Simulation summary

DFT (LDA) run on HfCoNiSi₂ (space group I4̄m2) finished: density of states within about 0.2 eV of the Fermi level = 0.759 states/eV per atom
DFT (LDA) run on Mn₃Ga (space group Pm3̄n) (remark: not the ground state; doubtful) finished: density of states within about 0.2 eV of the Fermi level = 1.460 states/eV per atom, largest spin moment on one atom = 0.000 μB; vs observed: Mn3Ga (D0_22, I4/mmm): ordered moment = 3.29 μB (for Mn, 2b site, total magnitude, tilted 21 deg from c-axis, neutron diffraction)
RPBE run on IrPtGeSi (space group P2₁/m) finished: density of states within about 0.2 eV of the Fermi level = 0.152 states/eV per atom
AM05 run on TiTaRu₂ (space group P4/mmm), (110) in-plane biaxial strain of -1% finished: density of states within about 0.2 eV of the Fermi level = 0.767 states/eV per atom, mean Fermi velocity = 3.366 10⁵ m/s, energy relative to the unstrained cell = 3.295 meV/atom, mean in-plane stress, positive in tension = -3.632 GPa
DFT-PBEsol run on NiSc (space group Pm-3m) (remark: doubtful: the k-mesh, or the interpolation on it, may be too coarse) finished: density of states within about 0.2 eV of the Fermi level = 0.642 states/eV per atom
DFT-PBE run on B20 MnSi (space group P213) finished: density of states within about 0.2 eV of the Fermi level = 0.657 states/eV per atom, spin polarisation near the Fermi level = -35.82 %, largest spin moment on one atom = 0.909 μB; vs observed: ordered moment = 0.4 μB (B20, for Mn, approximate, low-temperature helical phase)
DFT-PBE run on NbN (space group Fm-3m) finished: density of states within about 0.2 eV of the Fermi level = 0.498 states/eV per atom, mean Fermi velocity = 8.283 10⁵ m/s, shear modulus (Hill average) = 134.1 GPa, Young's modulus (Hill average) = 351.3 GPa, elastic constant C11 = 654.0 GPa, elastic constant C12 = 135.6 GPa; vs observed: shear modulus = 165 GPa (Voigt average of elastic constants measured by neutron scattering), Young's modulus = 360 GPa (cubic, 298 K), C11 = 608 GPa (295 K, neutron scattering), C12 = 134 GPa (295 K, neutron scattering)
DFT-PBE run on V₂CSi (space group R3̄m), lattice fixed to that of Nb₂CSi finished: density of states within about 0.2 eV of the Fermi level = 1.089 states/eV per atom, mean Fermi velocity = 2.754 10⁵ m/s